First-principles data

Q: What does PBEsol-1/2 give for cubic potassium fluoride [Fm-3m, No. 225] (on the r2SCAN structure)?
A: The calculated least direct gap is 9.91 eV.
Measurements on it find a band gap of 10.8 eV.

Task: estimate the rVV10 result for xenotime ytterbium phosphate.
Answer: volume 12 Å³/atom
In experiments on YbPO4 (I41/amd), the volume is 11.52 Å³/atom (diffraction).

Q: What does B3LYP give for orthorhombic zinc monoarsenide?
A: The formation energy is -0.2 eV/atom.

Q: What does MS2 give for IrSi3 [P63mc]?
A: The volume is 15 Å³/atom.
As measured, it has a volume of 13.57 Å³/atom (diffraction).

Task: estimate the optB88-vdW result for CaMn2O4 [Pbcm].
Answer: lattice constant a 3.181 Å, lattice constant b 9.937 Å and lattice constant c 9.686 Å
As measured, it has a = 3.159, b = 9.996, c = 9.678 Å (300 K, diffraction, on the paper's own axes).

Task: estimate the vdW-DF2 result for tetragonal palladium sulfide.
Answer: formation energy -0.4 eV/atom
Experiment gives PdS (P42/m) a formation enthalpy of -75 kJ/mol, or -0.389 eV/atom.

Task: estimate the HSE result for cubic Ba2CoWO6 (barium cobalt tungsten oxide) [Fm-3m, No. 225].
Answer: formation energy -2.5 eV/atom

Task: estimate the OFR2 result for rhombohedral thallium arsenic selenide [R3m, No. 160].
Answer: bulk modulus 23 GPa

Task: estimate the vdW-DF3-opt2 result for Cs2CrO4 [Pnma].
Answer: formation energy -2.2 eV/atom
In experiments on it, the formation enthalpy is -341.57 kcal/mol, or -2.116 eV/atom (298 K).

Q: What does B3LYP give for LiSrAlF6 [P-31c]?
A: The calculated band gap is 9.8 eV.
In the lab, LiSrAlF6 (P-31c) shows an optical gap of 10.4 eV (optical absorption edge).

Q: What does r²SCAN give for hexagonal chromium monohydride (remark: in its own antiferromagnetic order)?
A: The net magnetic moment is 0.0 μB/atom.

Task: estimate the r²SCANh result for tetragonal thulium nickel borocarbide [I4/mmm, No. 139].
Answer: lattice constant a 3.464 Å and lattice constant c 10.412 Å
As measured, TmNi2B2C (I4/mmm) has a = 3.487, c = 10.586 Å (295 K, neutron diffraction).

Q: What does PBE+D3 give for spinel LiTi2O4?
A: The formation energy is -2.9 eV/atom.

Task: estimate the GGA-PBEsol result for cubic double perovskite barium magnesium tungstate (remark: the highest polar mode's).
Answer: TO phonon at Γ 596 cm⁻¹

Q: What does vdW-DF2 give for L10 NbIr?
A: The elastic constant C33 is 364 GPa, the elastic constant C44 is 105 GPa and the elastic constant C66 is 38.9 GPa.

Q: What does PBE0 give for o-lithium borohydride?
A: The volume is 9 Å³/atom.

Task: estimate the GGA-PBEsol result for rock-salt CoO [Fm-3m].
Answer: formation energy -0.6 eV/atom
When it is measured, the formation enthalpy is -237.9 kJ/mol, or -1.233 eV/atom (cubic, 298.15 K).

Task: estimate the r²SCAN+rVV10 result for rhombohedral NaInSe2 (sodium indium selenide) [R-3m, No. 166].
Answer: formation energy -1.0 eV/atom

Q: What does PBE0 give for CaV2O6 [C2/m] (remark: it relaxed far from the starting structure; of the electrons alone, at long wavelengths)?
A: The refractive index is 1.81 and the birefringence is 0.177.

Q: What does r²SCAN+D3 give for L21 Ni2NbAl?
A: The net magnetic moment is 0.0 μB/atom.

Q: What does vdW-DF2 give for cryolite-type potassium hexafluoroyttrate [P21/c, No. 14] (remark: without LO-TO splitting)?
A: The highest zone-center phonon frequency is 441 cm-1.

Task: estimate the r²SCAN+D4 result for orthorhombic nickel monosilicide [Pnma, No. 62].
Answer: isotropic shear modulus 93.5 GPa, isotropic Young's modulus 240 GPa, isotropic Poisson's ratio 0.284, elastic constant C11 304 GPa, elastic constant C12 180 GPa and elastic constant C13 97.0 GPa
In experiments on NiSi (Pnma), the Young's modulus is 132 GPa (average in polycrystalline thin film).

Q: What does MS2 give for Na3Li(SO4)2·6H2O [R3c]?
A: The formation energy is -1.4 eV/atom.

Task: estimate the revPBE result for orthorhombic KY(TeO3)2 [Pnma, No. 62].
Answer: volume 20 Å³/atom
When KY(TeO3)2 (Pnma) is measured, the volume is 17.39 Å³/atom (298 K, diffraction).